First-principles data

hybrid DFT (HSE06) gives Sc3Te4Cl (C2/m) a theoretical bandgap energy of 0.74 eV.
Experiment gives ZnSiAs2 (I-42d) a band gap of 1.74 eV (experimental pseudodirect gap quoted from Landolt-Börnstein). hybrid DFT (HSE06) predicts that chalcopyrite zinc silicon arsenide has a theoretical bandgap energy of 1.75 eV.
hybrid DFT (HSE06) predicts that Cs2SnO2 (Pnma) has a theoretical bandgap energy of 2.50 eV.
Experiment gives LaBr3 (P63/m) a band gap of 5.3 eV. r2SCAN+rVV10 predicts that hexagonal lanthanum bromide has a theoretical bandgap energy of 3.61 eV.
hybrid DFT (HSE06) gives Cs2SiS3 (C2/m) a theoretical bandgap energy of 4.06 eV.
DFT (r2SCAN) predicts that Pr3Pt2P (Cmmm) (remark: 4f levels left out) has a theoretical bandgap energy of 0.00 eV.
DFT (r2SCAN) predicts that Na3Al3(PO4)4 (P-1) has a theoretical bandgap energy of 5.72 eV.
DFT (r2SCAN) gives Ba3Tb8CdPd4O20 (P4/n) (remark: 4f levels left out) a theoretical bandgap energy of 2.21 eV.
TASK predicts that yttrium orthoaluminate (Imma) has a theoretical bandgap energy of 5.91 eV.
DFT (r2SCAN) gives lanthanum oxyselenide (P-3m1) a theoretical bandgap energy of 2.76 eV.
In the lab, CeNi2Ge2 (I4/mmm) shows a band gap of 0 eV (a metal, no gap). DFT (r2SCAN) gives CeNi2Ge2 (P4/nmm) (ISPIN = 1) a theoretical bandgap energy of 0.00 eV.
GW (G0W0 from r2SCAN) gives MgAl2Se2S2 (R-3m) (start: r²SCAN) a theoretical bandgap energy of 2.56 eV.
PBE0 predicts that cesium hexafluoroplatinate(IV) (Fm-3m) has a theoretical bandgap energy of 5.93 eV.
hybrid DFT (HSE06) gives KNaBa2V2O8 (P-3m1) a theoretical bandgap energy of 5.44 eV.
hybrid DFT (HSE06) gives TlInCl2 (Fm-3m) a theoretical bandgap energy of 2.12 eV.
As measured, LaSeF (P63/mmc) has a band gap of 2.81 eV (powder, diffuse reflectance). hybrid DFT (HSE06) predicts that lanthanum fluoride selenide (P63/mmc) has a theoretical bandgap energy of 2.63 eV.
hybrid DFT (HSE06) gives Bi2CdO6 (P-31m) a theoretical bandgap energy of 1.35 eV.
optB86b-vdW predicts that ThZrO2Se2 (P4mm) has a theoretical bandgap energy of 0.54 eV.
r2SCAN+rVV10 predicts that cubic rubidium magnesium chloride has a theoretical bandgap energy of 5.24 eV.
DFT (r2SCAN) gives Ca2Pd8As (P4/mmm) a theoretical bandgap energy of 0.00 eV.
hybrid DFT (HSE06) predicts that BaAgSF (Cmme) has a theoretical bandgap energy of 3.15 eV.
hybrid DFT (HSE06) gives AgCuI2 (I-42d) a theoretical bandgap energy of 2.43 eV.
DD-r2SCANH with spin-orbit coupling predicts that YBi3(AsO4)4 (P-4m2) has a theoretical bandgap energy of 5.05 eV.
DFT (r2SCAN) predicts that NiAuSb2 (Pnnm) has a theoretical bandgap energy of 0.00 eV.